{"formula": "Pd5Ca", "sg": "P6/mmm, no. 191", "case": "on the lattice of SrPd5", "xc": "DFT (LDA)", "mean density of states in a window of roughly ±0.2 eV centred on E_F [states/eV per atom]": 0.864}
{"formula": "Fe2VSi", "sg": "Fm-3m, no. 225", "xc": "DFT (PBEsol)", "average volume per atom [A^3/atom]": 10.7, "observed": "volume = 11.15 Å³/atom (diffraction)"}
{"formula": "AlB2-type LuB2", "case": "-0.5% biaxial strain in the (0001) plane", "xc": "DFT (r2SCAN)", "mean density of states in a window of roughly ±0.2 eV centred on E_F [states/eV per atom]": 0.264, "average band velocity magnitude at E_F [10⁵ m/s]": 7.242, "E_strain [meV/atom]": 1.040, "mean in-plane normal stress in the tension-positive convention [GPa]": -2.393}
{"formula": "Ba2CuWO6", "sg": "P4/mmm", "case": "P4/mmm order with 67% unlike pairs", "xc": "DFT (PBEsol)", "average volume per atom [A^3/atom]": 13.4, "observed": "Ba2CuWO6 (I4/m): volume = 13.37 Å³/atom (diffraction)"}
{"formula": "CuBiBr2I2", "sg": "P2/m", "case": "at 6 GPa", "xc": "LDA+U", "calculated E_g [eV]": 0.94}
{"formula": "Ge8SSe7", "sg": "Cm, no. 8", "xc": "rev-vdW-DF2", "average volume per atom [A^3/atom]": 23.3}
{"formula": "In2Ge2O7", "sg": "Fd-3m, no. 227", "case": "+3.6% biaxial strain in the (001) plane, other dimensions held", "xc": "GLLB-SC", "calculated E_g [eV]": 2.32, "observed": "unstrained In2Ge2O7 (C2/m): band gap = 4.43 eV"}
{"formula": "Sn2Au2AgIn", "sg": "Immm, no. 71", "xc": "DFT (PBEsol)", "frequency of the lowest Γ-point optical mode (negative values denote imaginary frequencies) [1/cm]": 35.86}
{"formula": "SnSi2", "sg": "P3m1, no. 156", "xc": "GFN1-xTB (tight binding)", "average volume per atom [A^3/atom]": 25.3}
{"formula": "NbAs", "sg": "I41md, no. 109", "xc": "DFT (PBEsol)", "bulk elastic modulus [GPa]": 177, "observed": "bulk modulus = 179.6 GPa (tetragonal, powder, 300 K, high-pressure XRD)"}
{"formula": "CdNb", "sg": "Pmma, no. 51", "case": "+1% biaxial strain in the (001) plane", "xc": "MS2", "mean density of states in a window of roughly ±0.2 eV centred on E_F [states/eV per atom]": 0.768, "average band velocity magnitude at E_F [10⁵ m/s]": 3.862}
{"formula": "HfSiO4", "sg": "P21/c, no. 14", "xc": "DFT (r2SCAN)", "electron effective mass [m0]": 1.37}
{"formula": "LaSr", "sg": "R-3m, no. 166", "xc": "DFT (PBEsol)", "formation energy from the elements [eV atom⁻¹]": 0.16}
{"formula": "PbZnSe2", "sg": "R-3m, no. 166", "xc": "PET-OMAD-S (machine-learned potential)", "average volume per atom [A^3/atom]": 22.9}
{"formula": "GeSnSTe", "sg": "Amm2, no. 38", "xc": "DFT (LDA)", "calculated E_g [eV]": 0.00}
{"formula": "CuCl2", "sg": "Fm-3m", "xc": "PBE+D3", "mean density of states in a window of roughly ±0.2 eV centred on E_F [states/eV per atom]": 1.571, "average band velocity magnitude at E_F [10⁵ m/s]": 1.695}
{"formula": "SnZr2HfO8", "sg": "Amm2, no. 38", "case": "+1% biaxial strain in the (010) plane, other dimensions held", "xc": "CHGNet 0.3.0 (machine-learned potential)", "E_strain [meV/atom]": 2.155, "mean in-plane normal stress in the tension-positive convention [GPa]": 2.829}
{"formula": "NiSi", "sg": "Cmmm", "xc": "MACE-MPA-0 (machine-learned potential)", "average volume per atom [A^3/atom]": 11.1, "observed": "NiSi (Pnma): volume = 12.09 Å³/atom (diffraction)"}
{"formula": "cubic SrF2", "sg": "Fm-3m", "xc": "PBE+D3(BJ)+SOC", "average volume per atom [A^3/atom]": 16.2, "observed": "volume = 15.54 Å³/atom (diffraction)"}
{"formula": "Mo2Co", "sg": "Fm-3m", "xc": "DFT (r2SCAN)", "remark": "not the ground state; doubtful", "highest spin magnetic moment among all atomic sites [μ_B]": 1.391}
{"formula": "Pb2SeTe", "sg": "P2/m, no. 10", "case": "P2/m order", "xc": "DFT (r2SCAN)", "average volume per atom [A^3/atom]": 32.1}
{"formula": "GaAlO3", "sg": "Cm", "case": "-1% biaxial strain in the (001) plane", "xc": "PBE+D3(BJ)", "electron effective mass [m0]": 0.32}
{"formula": "TiTaSiGe", "sg": "Pmm2", "case": "+2% uniaxial strain along [010], other dimensions held", "xc": "DFT (LDA)", "mean density of states in a window of roughly ±0.2 eV centred on E_F [states/eV per atom]": 0.561}
{"formula": "AlBN2", "case": "ultrathin sheet", "xc": "DFT (PBEsol)", "average two-dimensional elastic modulus E_2D [N/m]": 147.3}